{"formula": "LaNi2P2(1 0 0) surface", "sg": "I4/mmm, tetragonal", "case": "5.9 Å slab", "xc": "r2SCAN+rVV10", "theoretical band gap Eg [eV]": 0.0, "measured": "bulk LaNi2P2 (I4/mmm): band gap = 0 eV (a metal, no gap)"}
{"formula": "BaSnS2", "case": "(010) film, about 12 Å thick, with Pb for the outermost Ba", "xc": "DFT (PBE)", "theoretical band gap Eg [eV]": 1.8}
{"formula": "boehmite (AlHO2)", "sg": "Cmc21, orthorhombic", "case": "two-dimensional (2D) nanosheet, 2-layer stack", "xc": "HSE06@PBE", "theoretical band gap Eg [eV]": 6.1}
{"formula": "ordered Mg0.5Zn0.5S0.5Se0.5", "sg": "P3m1, trigonal", "xc": "SCAN", "theoretical band gap Eg [eV]": 2.4}
{"formula": "tungsten (W)", "sg": "Im-3m, cubic", "case": "(1 1 0) slab, 8.9 Å slab", "xc": "DFT (LDA)", "theoretical band gap Eg [eV]": 0.0, "measured": "bulk W (Im-3m): band gap = 0 eV (a metal, no gap)"}
{"formula": "Cu3Se2TaTe2", "sg": "Cmm2, orthorhombic", "xc": "DFT (PBEsol)", "theoretical band gap Eg [eV]": 1.1}
{"formula": "half-Heusler AuSnY", "sg": "F-43m, cubic", "xc": "LDA (VWN)", "remark": "doubtful: the gap is so narrow that the bands may be crossed or inverted", "theoretical band gap Eg [eV]": 0.1}
{"formula": "zirconium tetrachloride (ZrCl4)", "sg": "P2/c, monoclinic", "xc": "HSE06@PBE", "theoretical band gap Eg [eV]": 5.2}